Simulation summary

Cs2SeCl2Br4 (space group #139); HSE06; density 3.792 g/cm³; mean distance to the nearest neighbour 2.796 Å; lattice constant a 7.649 Å; lattice constant c 11.01 Å; mean distance from the Cs site to its 12 nearest neighbours 3.854 Å
Hf6NO (space group #147); LAK (remark: doubtful: it includes the strain energy of another functional's geometry); energy relative to the R-3 order 4.649 meV/atom
BaCu2O2 (space group #141), (001) in-plane biaxial strain of +1%; TPSS; calculated smallest direct gap 1.303 eV
L10 AuCu; PET-MAD-S 1.6 (machine-learned potential); volume 14.6 Å³ per atom [observed: volume 14.39 Å³/atom (diffraction)]
YCuPb (space group P63/mmc); SevenNet-0 (machine-learned potential); shear modulus (Hill average) 19.35 GPa; Young's modulus (Hill average) 52.90 GPa; elastic constant C11 121.8 GPa; elastic constant C12 80.30 GPa; elastic constant C13 56.29 GPa; elastic constant C33 56.50 GPa
Ti2CrCoPt2Al2 (space group #47), +0.75% strain applied along the [100] axis; GGA-PBEsol; volume 13.6 Å³ per atom
BaSrAl4S8 (space group C222), -1% biaxial strain in the (100) plane; PBEsol+D3(BJ); calculated smallest direct gap 3.817 eV
YSc2S3 (space group #164), -1% strain applied along the [11-20] axis; GGA-PBEsol; density of states within about 0.2 eV of the Fermi level 0.470 states/eV per atom; energy relative to the unstrained cell 0.615 meV/atom; uniaxial stress, positive in tension -1.027 GPa
SnBr4 (space group C2/c), at 8 GPa; HSE06+D3; calculated band gap 3.17 eV
Nb2MoWSe10 (space group #115); r²SCAN; density 5.038 g/cm³; mean distance to the nearest neighbour 2.319 Å; lattice constant a 8.773 Å; lattice constant c 5.376 Å; mean distance from the Se site to its first shell of neighbours 2.431 Å
BaAu2Bi4 (space group #65); rMS-RPBEl; calculated band gap 0.00 eV
Nb2MoO8 (space group #35), -3.6% strain applied along the [010] axis; GGA-PBEsol; volume 13.7 Å³ per atom
Ir7NiGe4 (space group #12); HSE06; formation energy -0.21 eV per atom
HfPdNiAl (space group #186); LDA; density of states within about 0.2 eV of the Fermi level 0.590 states/eV per atom; energy relative to the P-3m1 structure 13.25 meV/atom
B2PSb (space group #26); HSE06; formation energy 0.01 eV per atom
CuNb2O6 (space group #136); HSE12; net magnetic moment 0.11 μB per atom